Calculated properties

IrNb9S20 in P-1 by r2SCAN+rVV10 → barrier to sliding 2.69 meV/Å², barrier to sliding, at the harder gap if there are two 2.69 meV/Å²
WRu2Si in I4/mmm, (101) face by r²SCAN → work function 5.19 eV
Lu2EuO4 in Pnma, U: 5, valence: 2, element: Eu by r2SCAN+U, with Eu²⁺ and U = 5 eV → position of the highest filled 4f level by r2SCAN+U 1.6 eV, position of the lowest empty 4f level by r2SCAN+U 12.20 eV
LuCaNaF6 in P3 by r²SCAN → volume 11.8 Å³/atom
V7RhBa24O40 in I-4m2 by r2SCAN+U → density 5.78 g/cm³
Mo2Ba4LiN7 in P2/c, (110) face by r²SCAN → ionization energy 2.68 eV
HgBaSe2 in Pmc21, (011) face by r2SCAN+rVV10 → surface energy 0.60 J/m2
ordered Sb2Te2.5S0.5 in Cm by HSE → calculated band gap 0.36 eV
TaSiAs in P4/nmm, pH: 7 by a Pourbaix diagram (r2SCAN, with tabulated energies of ions and oxides) → driving force to decompose in water at pH 7 and 0 V 2.14 eV per atom, share of its atoms other than O and H that dissolve or leave as gas at pH 7 and 0 V 33 %, volume of the solids with oxygen that it turns into at pH 7 and 0 V, over its own 0.9
CaIn2P2 in P63/mmc by r²SCAN → electronic permittivity by r2SCAN 10.08
PdSi64 in P-43m by r²SCAN → density 2.43 g/cm³, energy above competing phases 27 meV/atom, cohesive energy 4.65 eV/atom
CdSrGeS4 in Ama2, (110) face by band alignment in G0W0 (on r2SCAN's bands) → ionisation energy by G0W0 7.44 eV, electron affinity by G0W0 3.50 eV
Zn2CdS3 in Cmc21 by a fit to the RPA's screening (on r2SCAN's bands) → inverse range of the screening 1.27 Å⁻¹
chalcopyrite SnCdAs2, (101) face by r2SCAN+rVV10 → surface energy 0.69 J/m2
kesterite ZnAg2SiSe4 by HSE06+D3 → energy of formation -0.46 eV/atom
CuAu-ordered InAgSe2 by the study of doping limits (r2SCAN, against HSE06's band edges) → p-type doping limit above the valence-band top -0.07 eV, n-type doping limit below the conduction-band bottom -0.35 eV
In36AgTe17Se18 in Cm by r2SCAN+rVV10 → energy of formation -0.49 eV/atom
CdMgGe2As4 in I-4, Cd_{i} center by r2SCAN+rVV10, against HSE06's band edges → defect's donor level, below the conduction-band bottom 0.23 eV, defect's deepest level, from the nearer band edge 0.27 eV
Fe4YSi2 in Pnnm, (130) face by r²SCAN → work function 4.06 eV
α-PbO2-type SnO2 in Pbcn by HSE → volume 11.8 Å³/atom; vs measured: SnO2 (P42/mnm): volume 11.92 Å³/atom (diffraction)
Ag2BaTlTe4 in I4mm by r2SCAN+rVV10 → bulk modulus 37 GPa
HfSe2Br2 in C2/m by HSE06+D3 → energy of formation -1.22 eV/atom
Al4RuLaGe2 in P4/mmm by r2SCAN+rVV10 → bulk modulus 100 GPa
Mg5Rh3 in P4/mmm by r2SCAN+rVV10 → energy of formation -0.41 eV/atom